Calculated properties

Calculations on the Pd₃Co (110) surface [P4/mmm, #123] (3.8 Å thick film) with r2SCAN yield a total magnetic moment per atom of 0.8 μB per atom.
Calculations on neutral C in an interstitial position in RuNb₃ [Pm3̄n, #223] (supercell size: 32 atoms) with HSE06 yield an electronic DOS in a window of about ±0.4 eV centered on the Fermi energy of 0.516 states/eV per atom.
With r2SCAN, we obtain for a neutral Ti vacancy defect (site 2 of 3) in WTaTi₃C₅ [R3m, #160] (supercell size: 40 atoms) an electronic DOS in a window of about ±0.4 eV centered on the Fermi energy of 0.268 states/eV per atom.
With r2SCAN, we obtain for a neutral In vacancy defect (12-fold site) in In₃Zn₈Ca₃ [C2/m, #12] (supercell size: 28 atoms) a mean outward NN displacement Δr around the defect of -0.040 Å and a max. displacement of host atoms of 0.181 Å.
Calculations on a neutral N interstitial in In3Ga2N5 [R3m] (30-atom cell) with r2SCAN yield a max. displacement of host atoms of 0.695 Å.
Calculations on Mn-site Re in Ag₃MnSe₄ [I4̄2m, #121] (site fraction 1/4) with PBEsol yield an electronic DOS in a window of about ±0.4 eV centered on the Fermi energy of 0.425 states/eV per atom, a degree of spin polarisation around E_F of 45.96 %, a M_tot per cell of 7.966 μ_B and a highest spin magnetic moment among all atomic sites of 2.956 μ_B.
With r2SCAN, we obtain for the Al₂Rh₃Fe (101) surface [P4/mmm, #123] (5.6 Å thick film) a total magnetic moment per atom of 0.7 μB per atom.
With PBEsol, we obtain for a neutral Sn vacancy defect (next to 4 Si) in Sn₂GeSi₉ [P1, #1] (supercell size: 24 atoms) a computed energy gap between occupied and unoccupied states of 0.000 eV.
With r2SCAN, we obtain for the MoTi₅ (110) surface [P1̄, #2] (10.5 Å thick film) a work function of 3.9 eV.
With LDA, we obtain for the AlIn₂As₃ (101̄0) surface [P6₃mc, #186] (7.3 Å thick film) (remark: doubtful: it includes the strain energy of another functional's geometry) a γ_surf of 0.6 J m⁻².
With HSE06, we obtain for the Al₃Ga₂N₅ (001) surface [C2/m, #12] (9.2 Å thick film) a computed E_g of 2.9 eV. When Al3Ga2N5 (alloy, P63mc) is measured, the band gap is 5.0 eV (film, 10 K, band-edge photoluminescence peak).
Calculations on a neutral In-on-Ni antisite in Ni3AuIn2 [P-6m2] (36-atom cell, from the pure elements) with r2SCAN yield a ΔE_f of 0.4 eV.